PbSrSn2O6 (P4/mmm); GGA-PBEsol; volume: 13 Å³ per atom
SnGe (Pmma); MACE-MPA-0 (machine-learned potential); volume: 29 Å³ per atom
NaTlGeF6 (F-43m); GGA-PBEsol; volume: 16 Å³ per atom
L10 NiFe (P4/mmm); EAM (force field); volume: 10 Å³ per atom [measured: volume 11.49 Å³/atom (diffraction)]
W2Mo2TeS3Se4 (Pm); PBE+D3(BJ); volume: 19 Å³ per atom
LaCuOSe (P4/nmm); MACE-MPA-0 (machine-learned potential); volume: 18 Å³ per atom [measured: volume 18.19 Å³/atom (diffraction)]
ZnTe (F-43m); r2SCAN+D4; volume: 28 Å³ per atom [measured: volume 28.22 Å³/atom (diffraction)]
Fe2AsCl (P4mm); PBE+D3(BJ); volume: 18 Å³ per atom
ordered PtGe0.5Si0.5 (Pmc21); PET-OMat-S (machine-learned potential); volume: 16 Å³ per atom
NiAgAl3 (P3m1); MACE-MPA-0 (machine-learned potential); volume: 16 Å³ per atom
MgCdZn4O6 (Cm); GGA-PBE; volume: 13 Å³ per atom
ThIrCd (P-62m); r²SCAN; volume: 22 Å³ per atom
LaIrSi3 (I4mm); GGA-PBE; volume: 18 Å³ per atom [measured: volume 17.99 Å³/atom (diffraction)]
orthorhombic SrHfO3 (Pnma); r2SCAN+D3(BJ)-ATM; volume: 14 Å³ per atom
Ba2TiRuO6 (P4/mmm); r²SCAN; volume: 13 Å³ per atom
Fe4Cu2PtNi (Amm2); EAM (force field); volume: 12 Å³ per atom